Computed values

At the PBEsol level, BaBiO$_2$Br (1 0 0) (I4mm) (6.1 Å thick) shows an ionization potential of 4.73 eV. According to PBE+D3(BJ), a sheet of 1T-HfS2 (P-3m1) (3 layers) has an ionization potential of 6.30 eV. At the BLYP level, rock-salt aluminium nitride (1 1 0) (15.7 Å thick) shows an ionization potential of 4.33 eV. Measurements on AlN (P63mc) find an ionisation energy of 9.5 eV (air-exposed epitaxial film, unchanged after sputter and anneal, synchrotron ARUPS). At the revPBE level, InAlSb$_2$ (11$\bar{2}$0) (P3m1) (8.9 Å thick) shows an ionization potential of 4.69 eV. According to PBE, HgZn$_3$S$_4$ (0 1 0) (Cm) (7.9 Å thick) has an ionization potential of 6.05 eV. At the HSE06@PBE level, a 2D form of 2H-tungsten(IV) telluride (P6$_3$/mmc) (2L) shows an ionization potential of 4.77 eV. At the LDA+SOC level, the (11-20) surface of Ga2PAs (P3m1) (5.9 Å film) shows an ionization potential of 5.64 eV. At the LDA level, vacancy-ordered double perovskite cesium chlorostannate (1 1 1) (17.9 Å thick) shows an ionization potential of 6.90 eV. At the WC level, a 2D form of alpha-germanium(II) selenide (Pnma) (1 layer thick) shows an ionization potential of 4.62 eV. In the lab, GeSe (orthorhombic (GeS-type, Pnma)) shows an ionisation energy of 5.47 eV (photoemission). According to LDA, NbVO$_5$ (0 1 0) (Cm) (9.3 Å thick) has an ionization potential of 7.10 eV. According to LDA, the (0001) surface of beta-Si3N4 (P63/m) (5.8 Å film) has an ionization potential of 6.41 eV. According to rev-vdW-DF2, a 2D form of HfZrS$_3$Se (Pm) (1 layer thick) (remark: doubtful) has an ionization potential of 6.33 eV. At the HSE06 level, a neutral Se-on-Sn antisite defect in a sheet of ZrSnSe$_4$ (calculated in a cell of 36 atoms) (remark: doubtful: the step to a band edge, which was taken from another method's bands, may not hold here) shows an ionization potential of 6.23 eV. At the PBE+D3(BJ) level, a sheet of 1T-HfSe2 (P-3m1) (4 layers) shows an ionization potential of 5.44 eV. At the PBE+D3(BJ) level, the (001) surface of MgO (Fm-3m) (10.5 Å film) shows an ionization potential of 5.25 eV. In experiments on MgO (Fm-3m), the ionisation energy is 6.7 eV (MIES). According to PBE, SnSiO$_4$ (1 1 0) (C222$_1$) (10.5 Å thick) has an ionization potential of 8.30 eV.